formula  symmetry  case  experiment  functional  remark  result
Ni3PdSc4  R-3m  -  -  PBEsol+DMFT  -  largest paramagnetic-state d-shell local moment at long times 0.065 Bohr magnetons; maximum equal-time d-shell moment 1.012 Bohr magnetons; quasiparticle mass renormalisation 1.135
GaInO3  Cmc2_1  -1% isotropic strain within the (010) plane  -  SevenNet-l3i5+D3(BJ) (machine-learned potential)  -  strain energy Es 1.903 meV atom⁻¹; ⟨σ∥⟩ (tension positive) -2.389 GPa
C10HgMn2O10  P-1  -  -  rVV10  -  harmonic mean of the directional hole effective masses 4.152 m_e
CrCuRb2I6  P-3m1  -  -  r2SCAN  -  heat of formation -1.09 eV/atom
Sn2Sc2O7  C2/m  -  -  PBEsol  -  bulk modulus B 116 GPa
InPd6Mg  P4/mmm  -  -  r2SCAN  -  theoretical electronic band gap 0.00 eV
AlCdCl5  Immm  -  -  SCAN  doubtful: it includes the strain energy of another functional's geometry  heat of formation -1.41 eV/atom
Co3Ru7W2  Pm  -  -  SevenNet-0 (machine-learned potential)  -  minimum optical phonon frequency ω_min at the Γ point (imaginary modes negative) 13.53 cm-1
Ba4SrCaN2Bi2  Cmmm  -  -  PBEsol  -  G_Hill 30.53 GPa; isotropic Young's modulus in the Voigt–Reuss–Hill (VRH) scheme 74.04 GPa; Poisson's ratio from the Hill-averaged bulk and shear moduli 0.213; polycrystalline P-wave velocity 3.695 km/s; vt (polycrystal) 2.232 km/s; elastic Debye temperature θD 235.3 K
C16H16N2S4  P-1  at 2 gigapascals  -  DD-RSH-CAM  -  theoretical electronic band gap 3.94 eV
Sn3Rh2RuU3  P-6  +1.5% isotropic strain within the (0001) plane  -  PBEsol  -  length of lattice vector a 7.337 Å; unit cell dimension c 3.917 Å; density ρ 12.52 g/cm³; mean NN distance 2.791 Å; shortest U–neighbor distance in the first coordination shell 2.917 Å; longest U bond length in the first coordination shell 3.325 Å
FeK2Se2  Ibam  -  -  r2SCANh  -  largest on-site spin moment 3.470 Bohr magnetons
HgZn3Se3Te  R3m  -  -  mBEEF  -  average volume per atom 26.1 Å3/atom
La4RhLi3  Pmm2  -  -  PBEsol  without LO-TO splitting  maximum zone-center phonon frequency (no LO-TO splitting) 362 cm-1
RbCs3Se2  I-42d  -  -  PBEsol  -  energy relative to the P-4m2 ordering -1.100 meV atom⁻¹
Hg4Se3S  Cc  -  -  HSE12  -  theoretical electronic band gap 2.19 eV
PtTe5  Cmmm  -  -  r2SCAN  -  density of states N(E) averaged over approximately EF ± 0.2 eV 0.256 states/eV per atom
ZnHg2MgTe4  R3m  -  -  WC  -  heat of formation -0.33 eV/atom
Cd3Pb2Se5  Imm2  -  -  PET-OMAD-S (machine-learned potential)  without LO-TO splitting  maximum zone-center phonon frequency (no LO-TO splitting) 190 cm-1
silver aluminate  P6_3/mmc  [0001]–[11-20] shear strain: +2.25%  AgAlO2 (Pna21): optical gap = 2.8 eV (give or take 0.1, at an unstated temperature, by diffuse reflectance, on a powder)  r2SCAN0  -  theoretical electronic band gap 3.94 eV
Al2MnSi  P6_3/mmc  -  -  PBEsol  -  average volume per atom 13.5 Å3/atom
UAg2F6  P-62m  -  -  SevenNet-0 (machine-learned potential)  -  average volume per atom 14.6 Å3/atom
Au3RhHf2  P4mm  -  -  PET-MAD-S 1.6 (machine-learned potential)  -  average volume per atom 17.8 Å3/atom
AlAu  P2_1/m  [001] axis strained uniaxially by +0.5%  unstrained AlAu (monoclinic B31, P21/m): band gap = 0 eV (metallic, no gap)  HSE06  -  theoretical electronic band gap 0.00 eV
Ta2CSeTe  P3m1  -  -  r2SCAN+D3(BJ)  -  density of states N(E) averaged over approximately EF ± 0.2 eV 0.185 states/eV per atom; G_Hill 51.95 GPa; isotropic Young's modulus in the Voigt–Reuss–Hill (VRH) scheme 124.9 GPa; elastic stiffness c11 245.6 GPa; elastic stiffness c12 46.34 GPa; elastic stiffness c13 18.62 GPa
PtRaCl6  R-3m  -  -  r2SCAN  -  density ρ 4.920 g/cm³; mean NN distance 2.456 Å; length of lattice vector a 9.498 Å; unit cell dimension c 8.215 Å; average of the 6 shortest interatomic distances from the Pt site 2.333 Å
SrP3  C2/m  -  -  r2SCAN  -  average volume per atom 22.3 Å3/atom
MnIr4  C2/m  at 8 gigapascals  -  vdW-DF-C09  -  magnetic moment 0.00 μ_B/atom
PtSi2O4  P2_1/c  -  -  rev-vdW-DF2  -  heat of formation -1.64 eV/atom
NiRuDy  Imma  -1.2% isotropic strain within the (100) plane  -  PBEsol  -  ⟨σ∥⟩ (tension positive) -1.575 GPa
FeAuIBr3  P1  -  -  PBEsol  -  magnetic moment 0.00 μ_B/atom
L12 Fe3Al  Pm-3m  -  Fe3Al (D03, Fm-3m): ordered moment = 1.46 μB (for Fe, 298 K, A site, neutron diffraction)  r2SCAN  -  density of states N(E) averaged over approximately EF ± 0.2 eV 0.388 states/eV per atom; degree of spin polarisation around EF -41.74 %; largest on-site spin moment 2.566 Bohr magnetons